## MgZnSnO₄ (Imma)
DFT-PBEsol results
average electron effective mass: 0.28 m0

## TiSe₂, isolated sheet, on the lattice of TaSe2
DFT (LDA) results
density of electronic states g(E) within roughly 0.2 eV on either side of the Fermi level: 0.328 states/eV per atom

## InBP2 (R3m)
DFT (LDA) results
average volume per atom: 17.6 Å^3/atom

## Fe3PdN (Pm-3m)
MACE-MPA-0 (machine-learned potential) results
Voigt–Reuss–Hill shear modulus: 70.67 GPa
Young's modulus (Voigt–Reuss–Hill average): 182.1 GPa
stiffness matrix element C11: 232.0 GPa
stiffness matrix element C12: 99.02 GPa
stiffness matrix element C44: 73.60 GPa
Poisson's ratio (Hill): 0.288

## PtPdSi₂ (P2₁)
DFT (r2SCAN) results
mass density: 9.931 g/cm^3
average nearest-neighbor distance: 2.426 angstrom
lattice constant a: 3.555 angstrom
b: 6.022 angstrom
lattice parameter c: 5.586 angstrom
β (conventional cell): 90.01 °

## SbB₅N₆ (R32)
PET-MAD-S 1.6 (machine-learned potential) results
remark: doubtful: it includes the strain energy of another functional's geometry
ΔHf: -0.59 eV per atom

## ZnPb₃O₄ (P4mm), on the lattice of ZnSn3O4
DFT (LDA) results
hole effective mass mh* harmonically averaged over directions: 0.737 m0

## cubic perovskite BaMoO₃ (Pm-3m), at 15 GPa
WC results
density of electronic states g(E) within roughly 0.2 eV on either side of the Fermi level: 0.348 states/eV per atom

## Ta2WMo2 (Fmmm), +1.5% biaxial strain in the (001) plane
DFT-PBE results
density of electronic states g(E) within roughly 0.2 eV on either side of the Fermi level: 0.552 states/eV per atom

## Zn4HgS5 (I-4m2)
Stillinger-Weber (force field) results
Voigt–Reuss–Hill shear modulus: 20.71 GPa
Young's modulus (Voigt–Reuss–Hill average): 56.88 GPa
stiffness matrix element C11: 104.0 GPa
stiffness matrix element C12: 55.28 GPa
stiffness matrix element C13: 62.92 GPa
stiffness matrix element C33: 102.2 GPa

## MgSb₂O₆ (P-42₁m)
hybrid DFT (HSE06) results
remark: doubtful: it includes the strain energy of another functional's geometry
ΔE vs. P42/mnm order: 147.3 meV per atom

## B₆AlSb₇ (R3)
SevenNet-l3i5 (machine-learned potential) results
bulk modulus B0: 75 GPa

## osbornite (TiN), -1% biaxial strain in the (110) plane
PET-MAD-S 1.6 (machine-learned potential) results
strain energy: 2.930 meV per atom
direction-averaged in-plane stress σip (positive for tension): -5.027 GPa

## BaZrGa₂Pb₂ (Amm2)
PET-OMat-S (machine-learned potential) results
remark: without LO-TO splitting
top zone-centre optical mode: 175 cm-1

## SnSi₆Ge₇ (C2), +1% biaxial strain in the (100) plane
GFN1-xTB (tight binding) results
average volume per atom: 23.9 Å^3/atom

## CePtSi₂ (Cmcm), +1% biaxial strain in the (100) plane, other dimensions held
DFT-PBE results
density of electronic states g(E) within roughly 0.2 eV on either side of the Fermi level: 1.532 states/eV per atom
spin polarization around the Fermi energy: 60.24 %
maximum spin magnetic moment on a single atom: 0.404 μ_B
strain energy: 3.458 meV per atom
direction-averaged in-plane stress σip (positive for tension): 2.833 GPa
expt.: CePtSi2 (Cmcm): ordered moment = 0.45 μB (for Ce, averaged over a spin-density wave, at 0.3 K, by neutron diffraction, on a polycrystal)

## Th₂Pd (I4/mcm)
DFT (LDA) results
density of electronic states g(E) within roughly 0.2 eV on either side of the Fermi level: 1.128 states/eV per atom

## alpha-Ti, +3.6% shear strain between [0001] and [1-100]
PET-MAD-S 1.6 (machine-learned potential) results
strain energy: 1.699 meV per atom
shear stress τ: 0.881 GPa

## Zr₂SSe₃, isolated sheet, on the lattice of Mo2SSe3
HSE03 results
remark: doubtful: this k-mesh is coarse for a metal
work function: 5.47 eV

## 4H-ZnS
Stillinger-Weber (force field) results
average volume per atom: 19.7 Å^3/atom
expt.: volume = 19.81 Å³/atom (4-layer polytype, diffraction)

## γ-Au5Zn8 (I-43m)
PET-OMat-S (machine-learned potential) results
average volume per atom: 16.1 Å^3/atom
expt.: volume = 15.32 Å³/atom (diffraction)

## AlB2-type TiB₂ (P6/mmm)
DFT-PBE results
ΔHf: -1.07 eV per atom
expt.: formation enthalpy = -70 kcal/mol (hexagonal)

## PbSiO₄ (F-43m)
DFT (r2SCAN) results
ΔHf: -1.62 eV per atom

## AlB6N6As (Fmm2)
DFT (LDA) results
density of electronic states g(E) within roughly 0.4 eV on either side of the Fermi level: 0.072 states/eV per atom